DFT-r2SCAN run on MgScCu2 (P6_3/mmc) finished: density of states within about 0.2 eV of the Fermi energy = 0.699 states/eV per atom, G_VRH = 34.33 GPa, Young's modulus (Voigt–Reuss–Hill average) = 90.97 GPa, elastic stiffness c11 = 131.5 GPa, elastic stiffness c12 = 65.35 GPa, elastic stiffness c13 = 57.94 GPa
DFT-PBEsol run on K2SrSnTe4 (I-42m), -1.5% uniaxial strain along [100] (remark: doubtful) finished: εs = 12
DFT-r2SCAN run on W4Nb7Mo (I4/mmm) finished: volume per atom = 17 Å³/atom
DFT-PBEsol run on YScF6 (Fm-3m) finished: polycrystalline Poisson's ratio ν (Hill average) = 0.319
DFT-PBEsol run on Pb3Mg2S3Se2 (R3m) finished: hole effective mass mh* harmonically averaged over directions = 0.225 m0, G_VRH = 31.53 GPa, Young's modulus (Voigt–Reuss–Hill average) = 80.90 GPa, elastic stiffness c11 = 97.15 GPa, elastic stiffness c12 = 39.64 GPa
DFT-r2SCAN run on In5GaSb6 (P-4m2) (remark: without LO-TO splitting) finished: highest phonon wavenumber at q = 0 (without LO–TO splitting) = 201 cm^-1
N12 run on D022 VNi3 finished: volume per atom = 11 Å³/atom; vs experiment: volume = 11.31 Å³/atom (diffraction)
vdW-DF2 run on Lu2PdAg (P4/mmm), +1.5% uniaxial strain along [110] finished: E_strained − E_unstrained = 1.346 meV/atom, stress along the uniaxial loading direction (positive for tension) = 1.197 GPa
PET-OMat-S (machine-learned potential) run on Ag2ZnSnTe4 (I-42m) (remark: without LO-TO splitting) finished: highest phonon wavenumber at q = 0 (without LO–TO splitting) = 173 cm^-1
rev-vdW-DF2 run on Hf6C2O (P-31m) finished: computed energy band gap = 0.0 eV
DFT-r2SCAN run on AgAuGa2Se4 (P2/m) finished: CBM effective mass = 0.88 m0
DFT (LDA) run on Mn4Zn3GaSi4 (Amm2), on the lattice of Mn4Zn3GaGe4 finished: magnetic moment = 0.7 μB per atom
optB88-vdW run on TiRuCN (P-3m1) finished: volume per atom = 10 Å³/atom
DFT-PBEsol run on Ga3Bi3Te4Se2 (P-1) finished: lattice parameter a = 7.414 angstrom, unit-cell edge length b = 7.455 angstrom, lattice parameter c = 7.470 angstrom, theoretical density = 7.412 g/cm3, mean NN distance = 2.947 angstrom
DFT-r2SCAN run on Ca2OBrI (C2/m) finished: lowest zone-center optical phonon frequency (negative if imaginary) = 45.02 cm^-1, mean electronic dielectric constant ε∞ = 3.293, mean long-wavelength refractive index = 1.815
PBEsol+D3(BJ) run on InAl3AsSb3 (Cm) finished: hole effective mass mh* harmonically averaged over directions = 0.128 m0
DFT-PBEsol run on CdB (R-3m) finished: phonon-limited in-plane resistivity ρab at room temperature = 8.833 uOhm cm, ρc (phonon-limited, 300 K) = 9.369 uOhm cm, λep = 0.991, electronic MFP λe (T = 300 K) = 12.05 nm
DFT-r2SCAN run on rhombohedral LaGaO3 (R-3c) finished: lowest zone-center optical phonon frequency (negative if imaginary) = 36.36 cm^-1, mean electronic dielectric constant ε∞ = 4.647, mean long-wavelength refractive index = 2.156, refractive index difference ne − no = -0.052
PET-OMAD-S (machine-learned potential) run on In2Ga5N4As3 (Cm) finished: compression modulus = 102 GPa
DFT-PBEsol run on CsRbN3I (P4212) finished: G_VRH = 8.32 GPa, Young's modulus (Voigt–Reuss–Hill average) = 21.15 GPa, highest Gamma-point phonon wavenumber of the calculated cell = 2092 cm^-1, ΔE_mix vs. P4/mbm Rb2N3I and P4/mbm Cs2N3I = 4.922 meV/atom, polycrystalline Poisson's ratio ν (Hill average) = 0.272, polycrystalline longitudinal sound velocity = 2.612 km/s
PET-MAD-S 1.6 (machine-learned potential) run on TlSe-type InGaTe2 (I4/mcm), -1% biaxial strain in the (110) plane finished: volume per atom = 30 Å³/atom
PET-OMAD-S (machine-learned potential) run on In2Ga2AsSbP2 (Pm), at 2 GPa finished: volume per atom = 25 Å³/atom
DFT-PBEsol run on MgZr2Sn (I4/mmm) finished: lowest zone-center optical phonon frequency (negative if imaginary) = 111.4 cm^-1, phonon-limited in-plane resistivity ρab at room temperature = 12.60 uOhm cm, ρc (phonon-limited, 300 K) = 54.41 uOhm cm, λep = 0.234, electronic MFP λe (T = 300 K) = 10.75 nm
r2SCAN+rVV10 run on Sr2Pd2SbAs (C2/m) finished: volume per atom = 25 Å³/atom